Simulation summary

With DFT (PBEsol), we obtain for NiCoIn (P3m1, no. 156) a calculated band gap of 0.00 eV.
Measurements on unstrained BaSe (cubic) find a band gap of 3.6 eV (70 K, direct). Calculations on BaSe (Fm-3m, no. 225) (fixed BaTe cell) with LDA (VWN) yield a calculated band gap of 2.06 eV.
As measured, MgZnO2 (alloy, P63mc) has a band gap of 4.5 eV (film). Calculations on MgZnO2 (P-6m2) with r2SCAN meta-GGA yield a calculated band gap of 1.79 eV.
With DFT (PBE), we obtain for ordered Ge<sub>0.5</sub>Si<sub>0.5</sub>O<sub>2</sub> (C2, no. 5) a calculated band gap of 4.42 eV.